Calculations on Ni2AuZn (space group P4/mmm) (under 2.5 GPa pressure) with PBEsol yield a change in volume of -1.296 %.
Calculations on TaNi5 (space group P4/mmm) with SevenNet-l3i5 (machine-learned potential) yield a formation energy of -0.07 eV per atom.
Calculations on CdZn2STe2 (space group C222) ((001) biaxial strain, ε = -2%) with HSE06 yield a volume of 24.3 Å³ per atom.
With HSE06, we obtain for AgGaS2 (space group R-3m) a calculated band gap of 1.83 eV. In the lab, AgGaS2 (I-42d) shows a band gap of 2.7 eV.
With r2SCAN, we obtain for SrCaMg2Ag4 (space group Pmm2) (+1.2% biaxial strain in the (010) plane) a lattice constant a of 4.810 Å, a lattice constant b of 7.056 Å, a lattice constant c of 5.842 Å, a density of 5.091 g/cm³, a mean distance to the nearest neighbour of 2.911 Å and a shortest distance from Ca to its first shell of neighbours of 3.176 Å.
With rev-vdW-DF2, we obtain for ordered In0.5Ga0.5Se (space group P3m1) (remark: doubtful: the gap is so narrow that the bands may be inverted) a hole mass (harmonic mean over directions) of 0.080 m_e.
With rev-vdW-DF2, we obtain for SO3 (space group P-42_1c) (under 3 GPa pressure) a volume of 11.9 Å³ per atom. In the lab, SO3 (Pna21) at ambient pressure shows a volume of 14.49 Å³/atom (diffraction).
Calculations on CoZnAl2 (space group Cmcm) with LDA yield a net magnetic moment of 0.03 μB per atom.
Calculations on Sr2ScAuO6 (space group Fm-3m) (under 9 GPa pressure) with PBEsol (remark: doubtful) yield a mean electron effective mass of 0.50 electron masses.
Calculations on triclinic rubrene (C42H28) with SOGGA (remark: doubtful: it includes the strain energy of another functional's geometry) yield a formation energy of 0.06 eV per atom.
With r2SCAN, we obtain for Ga4NP3 (space group P3m1) (uniaxial [1-100] strain of +2%, laterally clamped) an energy relative to the unstrained cell of 3.384 meV/atom and a uniaxial stress, positive in tension of 3.063 GPa.
Calculations on Au2HgSiS3Se (space group Cm) with r2SCAN (remark: doubtful: two programs disagree under PBEsol) yield an extinction coefficient at 589 nm of 0.188.
Calculations on MgCd2SSe2 (space group Imm2) with PBEsol yield a formation energy of -0.82 eV per atom.
With TPSS, we obtain for CaCuTe2 (space group P4/mmm) a density of states within about 0.2 eV of the Fermi level of 0.587 states/eV per atom and a mean Fermi velocity of 4.453 10⁵ m/s.
With PET-OMat-S (machine-learned potential), we obtain for Zr2Te (space group P6_3/mmc) an elastic constant C44 of 72.99 GPa, a Poisson's ratio (Hill average) of 0.235, a longitudinal speed of sound in a polycrystal of 4.779 km/s, a transverse speed of sound in a polycrystal of 2.814 km/s and an elastic Debye temperature of 319.8 K.
With PBEsol, we obtain for YTiMoIr2 (space group I-4m2) a density of states within about 0.2 eV of the Fermi level of 0.684 states/eV per atom, a shear modulus (Hill average) of 56.10 GPa, a Young's modulus (Hill average) of 152.6 GPa, an elastic constant C11 of 257.2 GPa, an elastic constant C12 of 131.1 GPa and an elastic constant C13 of 148.1 GPa.